Formula	Space group	Case	Functional	Remark	Result	measured
tetragonal Al8V	I4/mmm, no. 139	-	PBEsol+DMFT	-	maximum dynamically screened moment of a d shell in the paramagnetic state 0.984 μ_B; largest instantaneous d-shell magnetic moment 2.146 μ_B; quasiparticle mass renormalisation 1.475	-
ErAlH6	R-3m	-	DFT-LDA	-	total magnetic moment per atom 0.37 μB per atom	-
tetragonal Ba2CoNPt	P4/mmm, no. 123	constrained to the Ca2CoPtN lattice	r2SCAN meta-GGA	-	Debye temperature ΘD from the average sound velocity 259.6 K	-
C4H10Se	P1	+1.5% biaxial strain in the (010) plane, other dimensions held	rVV10	-	calculated direct band gap 3.378 eV	-
BaAt2	P-3m1	-	HSE06+D3	-	D_calc 5.496 g/cm3; mean nearest-neighbour distance 3.536 angstrom; lattice constant a 5.177 angstrom; cell parameter along the c axis 7.256 angstrom; avg. NN distance at the Ba site (6 neighbors) 3.536 angstrom	-
trigonal carborundum	P3m1, no. 156	biaxially strained by +2% in the (11-20) plane	optB88-vdW	-	effective mass of electrons 0.37 m_e	unstrained SiC (phase not stated): electron mass = 0.6 m_e
triclinic MnO6WZn2	P1, no. 1	moments aligned in the same direction	PBEsol+U	-	largest atomic spin magnetic moment 4.050 μ_B	-
tetragonal Co2MnPt9	P4/mmm, no. 123	-	PET-OMat-S (machine-learned potential)	without LO-TO splitting	maximum zone-center phonon frequency (no LO-TO splitting) 196 cm^-1	-
KTlZn2As2	P-3m1	-	SCAN	-	orientationally averaged effective hole mass (harmonic average) 0.119 m_e	-
PtCo2Ge2	P4/mbm	-	vdW-DF-cx	-	electronic density of states near the Fermi level (within about 0.2 eV) 0.657 states/eV per atom	-
monoclinic Lu6Se5	C2/m, no. 12	biaxially strained by -1.6% in the (001) plane	r2SCAN meta-GGA	-	longest Lu–neighbour distance in the first coordination sphere 2.884 angstrom; ε⊥ (normal to the (001) plane) 1.772 %	-
tetragonal Au3Ni5	I-4m2, no. 119	-	DFT-LDA	-	total magnetic moment per atom 0.27 μB per atom	-
Sr2Pd2Al	Fdd2	-	rev-vdW-DF2	-	electronic density of states near the Fermi level (within about 0.2 eV) 0.545 states/eV per atom	-
C24H15AsF6O8S8	P-1	-	HISS+SOC	-	calculated direct band gap 0.230 eV	-
rhombohedral CrF6V	R-3, no. 148	-	PET-OMat-S (machine-learned potential)	-	mean atomic volume 13.3 Å³ per atom	-
In2GaTeSe2	Cm	-3% uniaxial strain along [100]	rev-vdW-DF2	-	mean atomic volume 29.8 Å³ per atom	-
cubic In3Np	Pm-3m, no. 221	-	DFT (PBEsol)	-	lattice constant a 4.554 angstrom; D_calc 10.22 g/cm3; mean nearest-neighbour distance 3.220 angstrom	-
tetragonal dimercury diiodide	I4/mmm, no. 139	(001) plane strained biaxially by -3%, remaining dimensions unchanged	DD-r2SCANH	-	calculated VBM–CBM gap 2.26 eV	HgI (I4/mmm): band gap = 2.37 eV (at 300 K, by optical absorption, on a single crystal)
monoclinic Al2AsGa4Sb5	C2, no. 5	(001) plane strained biaxially by +1%, remaining dimensions unchanged	M06-2X	-	calculated direct band gap 3.300 eV	-
tetragonal Ag6CaGe2	P4/mmm, no. 123	-	r2SCAN meta-GGA	-	mean atomic volume 19.1 Å³ per atom	-
Sc2SSe2	R3m	-	rev-vdW-DF2	-	mean atomic volume 23.1 Å³ per atom	-
KTaO2	P63/mmc	-	SevenNet-0+D3(BJ) (machine-learned potential)	-	B0 148 GPa	-
monteponite (cadmium monoxide)	-	-	DFT (PBEsol)	-	B0 146 GPa	bulk modulus = 140 GPa
tetragonal InPdSn	P4mm, no. 99	4 GPa	SCAN	doubtful	electronic density of states near the Fermi level (within about 0.2 eV) 0.414 states/eV per atom	-